First-principles data

1. NiBe8Ge3Si4P16 (space group I-4): hybrid DFT (HSE06) calculated band gap 0.09 eV
2. ZrS3 (space group P21/m): hybrid DFT (HSE06) calculated band gap 1.98 eV [experiment: band gap = 1.91 eV]
3. luzonite-type InGa3P4 (space group P-43m): hybrid DFT (HSE06) calculated band gap 2.05 eV
4. BiMg2O4 (space group Fd-3m), spin-restricted: DFT (r2SCAN) calculated band gap 0.00 eV
5. Ca3SiO4Cl2 (space group P21/c): DD-RSH-CAM calculated band gap 8.28 eV
6. Zn2BeSe3 (space group I-4m2): r2SCAN+rVV10 calculated band gap 2.57 eV
7. Na3SnO3(NH2) (space group P-1): hybrid DFT (HSE06) calculated band gap 3.96 eV
8. Mg2HgTe3 (space group Cmc21): G0W0 with spin-orbit coupling calculated band gap 2.32 eV
9. ordered Bi2Te2.5S0.5 (space group Cm): HSE06+D3 calculated band gap 0.63 eV
10. Mg2ReIr4B2As (space group P4/mbm): DFT (r2SCAN) calculated band gap 0.00 eV
11. In3AsP2 (space group Cc): DD-r2SCANH with spin-orbit coupling calculated band gap 1.12 eV
12. Mg8Al8PO8N7 (space group P1): hybrid DFT (HSE06) calculated band gap 3.66 eV
13. TbInGe2O7 (space group C2/c): hybrid DFT (HSE06) (remark: 4f levels left out) calculated band gap 4.69 eV
14. Rb5As2Br2 (space group C2/m): hybrid DFT (HSE06) calculated band gap 0.00 eV
15. Ta2Re3Mn (space group P63/mmc): DFT (r2SCAN) calculated band gap 0.00 eV
16. Cu2HgSnTe2Se2 (space group C2): hybrid DFT (HSE06) calculated band gap 0.34 eV
17. LiCaAlN2 (space group P21/c): DFT (r2SCAN) calculated band gap 3.27 eV
18. Hg4BeTe5 (space group I-4): hybrid DFT (HSE06) calculated band gap 0.70 eV
19. BaThN2 (space group P63/mmc): hybrid DFT (HSE06) calculated band gap 1.25 eV
20. K4Hf5O12 (space group P-3m1): hybrid DFT (HSE06) calculated band gap 4.72 eV
21. half-Heusler ZrIrAs (space group F-43m): hybrid DFT (HSE06) calculated band gap 1.07 eV
22. KCuZrS3 (space group Cmcm): hybrid DFT (HSE06) calculated band gap 1.47 eV [experiment: optical gap = 1.4 eV (at an unstated temperature, by diffuse reflectance, on a powder)]
23. Li16Tl15Zn16MnS32 (space group P1): r2SCANh calculated band gap 1.30 eV
24. Al8C32AsN15H32Br24 (space group P1): r2SCAN+D4 calculated band gap 2.39 eV
25. wurtzite-stannite Cu2HgSiS4: HSE06 with spin-orbit coupling calculated band gap 1.64 eV
26. Ag2SiS3 (space group Cmc21): hybrid DFT (HSE06) calculated band gap 2.31 eV
27. CuAlSeS (space group I212121): HSE06+D3 calculated band gap 2.76 eV
28. NiSO4 (space group Cmcm): hybrid DFT (HSE06) calculated band gap 5.05 eV
29. RbHfF5 (space group Cmce): hybrid DFT (HSE06) calculated band gap 9.13 eV
30. Pb3SnO5 (space group P21): G0W0 with spin-orbit coupling calculated band gap 3.67 eV
31. Ag2TiSe3 (space group C2/m): DFT (r2SCAN) calculated band gap 0.46 eV
32. NaSrP (space group P-62m): hybrid DFT (HSE06) calculated band gap 2.05 eV